First-principles data

In the lab, Ba3Ti3O6(BO3)2 (P-62m) shows a volume of 13.03 Å³/atom (diffraction). With HSE, we obtain for Ba3Ti3O6(BO3)2 (P-62m, no. 189) a volume of 12.7 Å^3/atom.
In the lab, MnCr2S4 (Fd-3m) shows a volume of 18.45 Å³/atom (diffraction). With r²SCAN, we obtain for spinel MnCr2S4 (Fd-3m) a volume of 18.4 Å^3/atom.